First-principles data

Compound & Symmetry & System & Theory & Remark & Calculated band gap [eV] & experimental value \\
\hline
MgSO4 & I-4 & +1% uniaxial strain along [001], other dimensions held & B1WC & - & 7.40 & - \\
LaCu4Zn2 & No. 139 & - & HSE06 hybrid DFT & - & 0.00 & - \\
TiNbC2 & Pmm2 & on the lattice of WNbC2 & HSE06 hybrid DFT & - & 0.00 & - \\
Ca2N2S & No. 15 & +1.6% uniaxial strain along [010], other dimensions held & HSE06 hybrid DFT & doubtful & 0.23 & - \\
CaMn2O8 & No. 164 & - & optB88-vdW & - & 1.53 & - \\
KLi2SbS4 & I-42m & +1.5% shear strain between [110] and [001] & HISS & - & 3.78 & - \\
CaPtGeSi2 & No. 42 & - & HISS & - & 0.00 & - \\
SnBr2 & No. 12 & on the lattice of SnCl2 & mTASK & - & 2.41 & unstrained SnBr2 (Pnma): band gap 3.4 eV (powder, 300 K, diffuse reflectance) \\
BaSr2ZnSi2O8 & No. 164 & - & DD-r2SCANH & - & 8.02 & - \\
ordered Hf0.5Zr0.5Pd & No. 47 & on the lattice of HfZrAu2 & HISS & - & 0.00 & - \\
Ba2CuAgCd2S5 & No. 8 & +2.25% biaxial strain in the (001) plane & r2SCAN meta-GGA & - & 1.22 & - \\
ZrAlB4 & No. 51 & 2 + 2 superlattice & HISS & - & 0.00 & - \\